First-principles data

According to r²SCAN, HfTi2VSe8 in Pmmm has a density of electronic states g(E) within roughly 0.4 eV on either side of the Fermi level of 0.342 states/eV per atom, a spin polarization around the Fermi energy of 56.82 % and a maximum spin magnetic moment on a single atom of 1.586 Bohr magnetons.
According to PBE, HfNbC2 in P4/mmm, no. 123 (at the lattice parameters of TaNbC2) has a Debye temperature ΘD from the average sound velocity of 678.0 K.
According to PBE+D3(BJ), WSeTe in P-6m2, no. 187 has a calculated band gap of 0.73 eV.
According to PBE, Cd4Hg2SeS5 in P3m1, no. 156 (+1.5% isotropic strain within the (11-20) plane) has a strain energy per atom of 3.033 meV per atom and an avg. in-plane stress (+ = tension) of 1.191 GPa.
According to revPBE, SnSi3C4 in Amm2, no. 38 has an atomic volume of 12.0 Å³ per atom.
At the r²SCAN level, HfNbB4 in P6/mmm, no. 191 shows a density of electronic states g(E) within roughly 0.2 eV on either side of the Fermi level of 0.223 states/eV per atom, a G_Hill of 235.9 GPa, a Young's modulus (Voigt–Reuss–Hill average) of 550.6 GPa, a C11 of 610.8 GPa, a C12 of 101.2 GPa and a C13 of 150.0 GPa. In the lab, Nb0.5Hf0.5B2 (alloy, P6/mmm) shows a Young's modulus of 586 GPa (97.4% dense, micro-indentation at 3 N).
At the BLYP level, HfZr2TiN4 in Cmme, no. 67 shows an E_form of -1.89 eV per atom.
According to PBE, NaWOH3 in P-1, no. 2 has an atomic volume of 11.0 Å³ per atom.
According to PBEsol, Sr2HfZrO6 in P4/mmm, no. 123 has an E_form of -3.36 eV per atom.
At the PBE+D3(BJ) level, Hf4S7Se in P3m1, no. 156 (-1.5% isotropic strain within the (0001) plane) shows an atomic volume of 21.5 Å³ per atom.
At the PET-OMat-S (machine-learned potential) level, Ga4S3Te3 in Immm, no. 71 shows an atomic volume of 22.8 Å³ per atom.
At the r²SCAN level, zirconium mononitride (ZrN) in P63/mmc, no. 194 (at the lattice parameters of TaN) shows a Debye temperature ΘD from the average sound velocity of 679.1 K. Experimentally, unstrained ZrN (B1, Fm-3m) has a Debye temperature of 515 K (calorimetric, computed per mole of metal atoms only, low-temperature specific heat).
According to PBE, Ti4Nb4Si5Ge3 in Pm, no. 6 (uniaxial strain ε = -0.75% along [100]) has a calculated band gap of 0.00 eV.
According to PBE, VNbO4 in Cmmm, no. 65 (-1% isotropic strain within the (100) plane) has an atomic volume of 11.0 Å³ per atom.
At the PBEsol level, niobium dioxide (NbO2) in Fm-3m, no. 225 (pressurized to 6 GPa) shows an a of 4.903 angstrom, a calculated density of 7.040 g cm⁻³, a mean nearest-neighbour (NN) spacing of 2.123 angstrom and an average distance from the Nb site to its 8 nearest neighbors of 2.123 angstrom. Experiment gives NbO2 (I41/a) at ambient pressure a density of 5.9 g/cm³ (X-ray).
According to r²SCAN, platinum (Pt) has a C44 of 53.97 GPa. As measured, it has a C44 of 76.5 GPa (fcc).
At the PET-OMAD-S (machine-learned potential) level, HfIn3N4 in Pm-3m, no. 221 shows a lowest optical phonon frequency at Γ (imaginary shown as negative) of 89.88 cm^-1.
According to PBEsol, ZnPb4Se5 in I-4m2, no. 119 has an a of 4.432 angstrom, a c-axis lattice parameter of 35.25 angstrom, a calculated density of 6.183 g cm⁻³ and a mean nearest-neighbour (NN) spacing of 2.798 angstrom.
At the PBE level, TaMoIr2 in P4/mmm, no. 123 (remark: doubtful: it includes the strain energy of another functional's geometry) shows an E_form of -0.43 eV per atom.
At the PBEsol+D3 level, CdZnS2 in R3m, no. 160 shows a bulk elastic modulus of 77 GPa.
According to rigid-ion Morse (force field), zirconium dioxide (ZrO2) in Pca21, no. 29 (-3% isotropic strain within the (001) plane) has a strain energy per atom of 42.18 meV per atom and an avg. in-plane stress (+ = tension) of -20.50 GPa.
According to PBEsol, Ta2O5 in Pmmn (-1.5% uniaxial strain along [001]) has an a of 3.853 angstrom, a b-axis length of 13.02 angstrom, a c-axis lattice parameter of 3.809 angstrom, a calculated density of 7.680 g cm⁻³, a mean nearest-neighbour (NN) spacing of 1.929 angstrom and a shortest Ta–X distance (X in the first shell) of 1.905 angstrom. In the lab, unstrained Ta2O5 (phase not stated) shows a density of 7.8 g/cm³.
According to EAM (force field), PtCoNi2 in R3m, no. 160 has a C44 of 57.23 GPa, a νH of 0.348, a polycrystalline P-wave velocity of 4.488 km s⁻¹, an aggregate shear-wave velocity VS of 2.169 km s⁻¹ and a Debye temperature ΘD from the average sound velocity of 317.8 K.
At the PBE level, HgPbO3 in R32 (+1% biaxial strain in the (0001) plane) shows an atomic volume of 15.4 Å³ per atom.
According to PBE, PbZnSSe in R3m, no. 160 has an atomic volume of 29.7 Å³ per atom.
At the PBE level, Lu2Ni3Ge5 in Ibam shows an atomic volume of 16.3 Å³ per atom.
According to PBE, a 2D slab of WSSe (remark: doubtful) has an ionization potential (IP) of 5.80 eV.
At the LDA level, VTaO4 in Cmmm, no. 65 shows a magnetic moment of 0.32 Bohr magnetons per atom.
According to WC, Ti2Ni2GeSi in P21/m, no. 11 (remark: doubtful: the average over energy may be far from the value at the Fermi level itself, and can even change the other way) has a density of electronic states g(E) within roughly 0.4 eV on either side of the Fermi level of 0.553 states/eV per atom.
According to HSE06, Bi2FeAlO6 in R-3, no. 148 (under biaxial strain of +2% in the (0001) plane, other dimensions fixed) has a maximum spin magnetic moment on a single atom of 4.218 Bohr magnetons.
According to PBEsol, rutile TiO2 in P42/mnm (+1.5% shear strain between [001] and [100]) has a mean nearest-neighbour (NN) spacing of 1.940 angstrom, a shortest Ti–X distance (X in the first shell) of 1.940 angstrom and a maximum distance from Ti to its first-shell neighbors of 1.978 angstrom.
At the LDA level, selenium (Se) in P3121, no. 152 (-1% isotropic strain within the (0001) plane) shows a strain energy per atom of 0.908 meV per atom and an avg. in-plane stress (+ = tension) of -0.494 GPa.